r²SCAN run on La16CuO16Se3S8 (space group Cm) (remark: the magnetic order is undecided) finished: magnetic moment = 0.0 μ_B/atom
the study of a defect (r2SCAN+rVV10, against HSE06's band edges, with one trapped carrier's self-interaction removed) run on Rb4SnO3 (space group Pbca), K substitutional on Sn finished: ΔEf of the defect at midgap under optimal growth conditions for its formation = 1.02 eV
r²SCAN run on Tl2Cu2S3 (space group Pnma) finished: mass per unit volume = 6.77 g/cm3, energy relative to the most stable decomposition products = 38 meV per atom, crystal binding energy relative to isolated atoms = 3.29 eV/atom
HSEsol run on Zn16Si16Sb31P (space group C2) finished: mass per unit volume = 5.19 g/cm3, energy relative to the most stable decomposition products = 44 meV per atom
an estimate of Ce³⁺'s light (PBEsol ΔSCF and a learned potential's force constants) run on NaGdO2 (space group I41/amd) finished: estimated Stokes shift of the Ce³⁺ emission = 0.26 eV, estimated bandwidth of each component of the Ce³⁺ emission doublet at 300 K = 211 meV
r²SCAN run on hcp Co (space group P63/mmc), (10-11) surface finished: work function φ = 4.8 eV; vs lab value: Co (hcp, P63/mmc): work function = 5 eV
HSE06 run on Mn2TiS6 (space group P-3m1) finished: calculated min. direct gap = 0.98 eV
r²SCAN run on HfTa2W3N3 (space group Pmmn) finished: cell volume per atom = 13 A^3/atom
r2SCAN+rVV10 run on Sb3AsS6 (space group Pmc21) finished: K0 = 28 GPa
r2SCAN+rVV10 run on NdBrF2 (space group R-3m) finished: K0 = 45 GPa
r²SCAN run on Gd7Ni2Te2 (space group Imm2), (011) surface (remark: on the first side of (011), next to Gd and Ni) finished: final-state energy for H2 dissociation onto adjacent sites (r2SCAN) = -1.35 eV
r2SCAN+U run on La4Co3FeO12 (space group P-1) finished: maximum atomic magnetic moment μ_max = 3.88 μ_B, Js = 0.45 T, energy of the lowest non-ferromagnetic order relative to the ferromagnetic state = 24 meV per magnetic atom